First-principles data

When Y4Zn3In (R-3m) (-2% biaxial strain parallel to (11-20)) is calculated with r2SCAN, the unit cell dimension c is 24.61 angstrom, the ρ is 6.012 g/cm³, the average nearest-neighbor distance is 2.997 angstrom, the shortest Zn–neighbor distance in the first coordination shell is 2.965 angstrom, the maximum distance from Zn to its first-shell neighbors is 3.609 angstrom and the relative change in the (11-20) interplanar spacing is 1.173 %.
When Au3Mg (I4/mmm) (uniaxial strain ε = +1% along [001]) is calculated with HSE06, the atomic volume is 17 Å³/atom. As measured, unstrained Au3Mg (Cmcm) has a volume of 16.92 Å³/atom (diffraction).
When Mn4FeNi3 (Pmmm) is calculated with SevenNet-0 (machine-learned potential), the atomic volume is 12 Å³/atom.
When Pd5Cu3 (C2/m) is calculated with HSE06, the atomic volume is 14 Å³/atom.
We ran PBEsol on Pt4Cu3Al (I4/mmm) and found that its atomic volume is 13 Å³/atom.
We ran r2SCAN on Mn3Ni (I4/mmm) and found that its density of states within about 0.2 eV of the Fermi energy is 0.585 states/eV per atom, its near-EF spin polarization is -55.20 % and its maximum site-projected spin moment is 3.251 Bohr magnetons.
We ran M06-SX on AgGaSe2 (P4_2/m) and found that its computed electronic band gap is 3.6 eV. Experimentally, AgGaSe2 (I-42d) has a band gap of 1.83 eV (direct).
When Ga2Al4N3P3 (Cm) is calculated with TPSS (remark: doubtful: it includes the strain energy of another functional's geometry), the ΔEf is -0.7 eV/atom.
When LaSrZn2Sn2 (P-3m1) is calculated with r2SCAN, the atomic volume is 27 Å³/atom.
When TaRu2P2 (P-3m1) is calculated with SevenNet-l3i5 (machine-learned potential), the ΔEf is -0.7 eV/atom.
We ran MVS on AgNi3Cu2 (P-3m1) and found that its magnetization M is 0.3 μB per atom.
We ran MACE-MPA-0 (machine-learned potential) on Co6Ru (C2/m) and found that its shear modulus (VRH average) is 105.7 GPa, its VRH Young's modulus is 270.9 GPa, its ν_VRH is 0.281, its aggregate compressional wave velocity VP is 6.067 km s⁻¹, its transverse acoustic velocity vT in polycrystalline form is 3.347 km s⁻¹ and its Debye temperature from elastic constants is 493.0 K.
We ran r2SCAN on Co3Pd (P-6m2) (magnetic ordering: ferromagnetic) and found that its density of states within about 0.2 eV of the Fermi energy is 0.775 states/eV per atom, its average Fermi velocity is 3.593 10⁵ m/s, its near-EF spin polarization is -66.69 % and its maximum site-projected spin moment is 1.929 Bohr magnetons.
When TiAuF6 (Fm-3m) is calculated with PET-MAD-S 1.6 (machine-learned potential), the atomic volume is 18 Å³/atom.
We ran PBEsol on V5MnFe4 (P4/mmm) and found that its unit-cell edge length a is 2.838 angstrom, its unit cell dimension c is 14.18 angstrom, its ρ is 7.750 g/cm³, its average nearest-neighbor distance is 2.454 angstrom, its shortest Fe–neighbor distance in the first coordination shell is 2.452 angstrom and its maximum distance from Fe to its first-shell neighbors is 2.463 angstrom.
We ran revTPSS on Mg2Al (Cmcm) (remark: doubtful) and found that its density of states within about 0.2 eV of the Fermi energy is 0.464 states/eV per atom.
We ran LDA+SOC on U2Zr (P6/mmm) and found that its atomic volume is 19 Å³/atom.
We ran r2SCAN on Mg8TiSi3Se16 (Pm) and found that its me* is 2.61 m₀.
When Ti4InSn (P-6m2) is calculated with r2SCAN, the atomic volume is 18 Å³/atom.
When VPbO2 (R-3m) (ferromagnetic alignment) is calculated with HSE06, the computed electronic band gap is 0.0 eV.
We ran GFN1-xTB (tight binding) on Pb7SSe5Te (R3m) (uniaxial strain ε = -1.5% along [0001]) and found that its energy relative to the unstrained structure is 0.534 meV atom⁻¹ and its stress along the uniaxial loading direction (positive for tension) is -0.423 GPa.
We ran r2SCAN on W3Mo2Ru3 (Pm) (at 20 GPa) and found that its unit-cell edge length a is 5.375 angstrom, its unit-cell parameter b is 4.336 angstrom, its unit cell dimension c is 5.374 angstrom, its ρ is 15.23 g/cm³, its average nearest-neighbor distance is 2.603 angstrom and its shortest W–neighbor distance in the first coordination shell is 2.574 angstrom.
When LaPd5Al4 (P4/mmm) is calculated with LDA, the density of states within about 0.2 eV of the Fermi energy is 0.364 states/eV per atom.
We ran r2SCAN on rhombohedral BiAlO3 (R3c) (+2.4% uniaxial strain along [11-20], other dimensions held) and found that its me* is 0.38 m₀.
When SC16 GaAs (Pa-3) (+1% uniaxial strain along [110]) is calculated with PBEsol, the atomic volume is 21 Å³/atom. In the lab, unstrained GaAs (F-43m) shows a volume of 22.59 Å³/atom (diffraction).
When CoPt3Ni2V3 (Imm2) is calculated with r2SCAN, the density of states within about 0.2 eV of the Fermi energy is 1.369 states/eV per atom.
We ran BEEF-vdW on CO2 phase III (under 4 GPa) (remark: without LO-TO splitting) and found that its highest optical phonon frequency at Γ is 2384 cm⁻¹. Experiment gives CO2 (alpha-CO2 (cubic), Pa-3) a highest zone-centre phonon of 2344 cm⁻¹ (film, 65 K, infrared transmission spectroscopy).
When CsZnH3 (Pm-3m) is calculated with PBEsol, the density of states within about 0.2 eV of the Fermi energy is 0.086 states/eV per atom.
We ran SevenNet-l3i5 (machine-learned potential) on CrPt2Zn (P4/mmm) (remark: doubtful: it relaxed to a cell whose proportions differ from the given one's by over 8%) and found that its Debye temperature from elastic constants is 261.9 K.
When Pt4Ni (I4/mmm) is calculated with HISS, the density of states within about 0.2 eV of the Fermi energy is 0.464 states/eV per atom and the maximum site-projected spin moment is 1.374 Bohr magnetons.
We ran HSE06 on PdGeS (Pca2_1) and found that its computed electronic band gap is 0.5 eV.
We ran r2SCAN on Mo2Si (P-62m) and found that its density of states within about 0.2 eV of the Fermi energy is 0.592 states/eV per atom.